Formula & Symmetry & System & Theory & Remark & Result & measured \\
\hline
Sc2TiIr5B2 & P4/mbm & - & DFT-r2SCAN & - & elongation ratio of the Wulff shape 1; flatness of the minimum-surface-energy crystal shape 1.13; largest {hkl} Wulff area fraction 45 %; weighted surface energy of the Wulff shape 2.42 J/m²; E$_{form}$ (5 nm NP) -0.717 eV/atom; sphericity of the Wulff shape 0.96 & - \\
Sc$_{4}$V$_{23}$FeGe$_{24}$ & C2 & (1 1 $\bar{1}$) face & DFT-r2SCAN & - & surface energy 1.9 J/m² & - \\
HgBi$_{2}$ & P$\bar{3}$m1 & - & r²SCAN+rVV10 & - & density ρ 10.68 g/cm3; decomposition energy (negative if stable) 59 meV per atom; atomisation energy per atom 1.89 eV/atom; density of states at the Fermi level 0.28 per eV per atom & - \\
Ta$_{2}$Nb$_{3}$C$_{4}$ & C2/m & - & DFT-r2SCAN & - & bulk modulus B$_{0}$ 267 GPa & - \\
Ag2SnTe2S & Cmc21 & interstitial Ni & the study of a defect (r²SCAN+rVV10, against HSE06's band edges) & - & E$_{f}$(defect) at E$_{F}$ = (E$_{V}$ + E$_{C}$)/2 for the most favorable chemical potentials 1.59 eV; midgap interstitial formation energy E$_{form}$ relative to the elemental phase 0.76 eV & - \\
Sr$_{16}$YCo$_{7}$Nb$_{8}$O$_{48}$ & Fm$\bar{3}$m & (1 0 0) face, without spin polarization & r²SCAN+U & - & surface energy 1.2 J/m² & - \\
PbBiO(AsO4) & C2/m & - & r²SCAN, at 0 K, by one route & - & spontaneous polarization 0 μC/cm² & - \\
KCuPdSe$_{5}$ & P2$_{1}$/m & (2 0 $\bar{3}$) face & DFT-r2SCAN & - & surface energy 0.3 J/m² & - \\
CaVO$_{2}$ & R$\bar{3}$m & (10$\bar{1}$4) face & r²SCAN+U & - & NH$_{3}$ adsorption energy at a metal or metalloid cation site -0.68 eV & - \\
HfTe$_{4}$ & P4/mcc & - & HSE06 with spin-orbit coupling & - & HSE06 energy gap without minus with spin-orbit interaction 0.00 eV & - \\
Ba$_{3}$Cu$_{4}$Sb$_{4}$ & Immm & (1 2 1) face & DFT-r2SCAN & - & E$_{vac}$ − E$_{F}$ 3.3 eV & - \\
Ti$_{2}$TaC$_{2}$ & C2/c & dilute-limit Fe incorporation & DFT-r2SCAN & - & Fe solution enthalpy 1.80 eV; solution energy of Fe referenced to its chemical potential at saturation 1.98 eV; Fe impurity relaxation volume Ω$_{rel}$ -4.3 Å^3 & - \\
tetragonal Mo2B & I4/mcm & (001) surface & RPBE & - & DFT-RPBE adsorption energy E$_{ads}$ of O -1.73 eV; DFT-RPBE adsorption energy E$_{ads}$ of C 0.22 eV; DFT-RPBE ΔΔE_ads(C − O) 1.95 eV & - \\
In$_{2}$Ti$_{2}$O$_{7}$ & C2/m & - & DFT-HSE06 & - & computed E$_{g}$ (direct) 4.88 eV; density ρ 4.84 g/cm3; decomposition energy (negative if stable) 16 meV per atom & - \\
HfNb$_{2}$C$_{3}$ & P$\bar{3}$m1 & - & DFT-r2SCAN & - & net magnetization 0.0 μ_B/atom & - \\
Ba$_{5}$Pd$_{3}$ & C2/m & - & DFT-r2SCAN & - & V/N 37 Å^3/atom & - \\
ScHf & P$\bar{6}$m2 & (10$\bar{1}$1) face & DFT-r2SCAN & - & surface energy 1.6 J/m² & - \\
double perovskite Ba2MnWO6 & Fm-3m & (111) surface & r²SCAN+U & - & surface energy 1.1 J/m² & - \\
antiperovskite Ca3SnO & Pm-3m & - & r²SCAN+rVV10 & - & shear modulus 53 GPa; tensile modulus 125 GPa & - \\
Ca$_{6}$Pt$_{5}$ & C2/m & - & DFT-r2SCAN & - & shear modulus 24 GPa; tensile modulus 62 GPa & - \\
SrO2 & Pnma & (201) surface & band alignment in G0W0 (on r²SCAN's bands) & - & G0W0 ionization potential of the most stable surface 5.55 eV; G0W0 electron affinity -0.31 eV & - \\
La2Sn2O7 & Fd-3m & (100) surface & band alignment in G0W0 (on r²SCAN's bands) & - & quasiparticle ionisation energy (IE) from G_0W_0 5.93 eV; G0W0 electron affinity 0.95 eV & - \\
La$_{2}$Cu$_{2}$Ag & Cmmm & - & DFT-r2SCAN & - & density ρ 7.32 g/cm3; decomposition energy (negative if stable) 3 meV per atom; atomisation energy per atom 3.92 eV/atom; density of states at the Fermi level 0.66 per eV per atom & - \\
Zn$_{2}$Sn$_{2}$Sb$_{3}$P & C2 & - & r²SCAN+rVV10 & - & E$_{form}$ -0.1 eV/atom & - \\
MgNi$_{2}$Sb & P6$_{3}$/mmc & (10$\bar{1}$3) face, without spin polarization & DFT-r2SCAN & - & surface energy 1.2 J/m² & - \\
NaTaWO6 & Imma & - & r²SCAN+rVV10 & - & density ρ 5.84 g/cm3; decomposition energy (negative if stable) 58 meV per atom; atomisation energy per atom 6.47 eV/atom & - \\
HgAu$_{4}$Ge$_{2}$S$_{7}$ & Cc & (1 1 0) face & DFT-r2SCAN & - & surface energy 0.1 J/m² & - \\
TiSn$_{2}$O$_{4}$ & P4$_{2}$/mbc & - & G0W0 with the Wannier-Mott model (from r²SCAN) & with the binding by the Wannier-Mott model & computed optical gap E$_{opt}$ from G_0W_0 plus the Bethe-Salpeter equation 2.28 eV; lowest direct excitonic transition energy from G₀W₀ and the Bethe–Salpeter equation 2.31 eV & optical gap 1.5 eV (roughly, the onset of the photovoltage, at an unstated temperature, by surface photovoltage spectroscopy, on a powder) \\
Ca$_{2}$Co$_{2}$I & P6$_{3}$/mmc & - & DFT-r2SCAN & - & E$_{form}$ -0.5 eV/atom & - \\
Ca2ZnN2 & I4/mmm & - & HSEsol & - & V/N 16 Å^3/atom & volume 16.26 Å³/atom (diffraction) \\
BiInTe2 & R3m & - & DFT-PBEsol & - & density ρ 7.25 g/cm3; decomposition energy (negative if stable) 44 meV per atom; density of states at the Fermi level 0.04 per eV per atom & - \\
Cu$_{6}$Al$_{5}$ & Cmm2 & - & DFT-r2SCAN & - & E$_{form}$ -0.2 eV/atom & - \\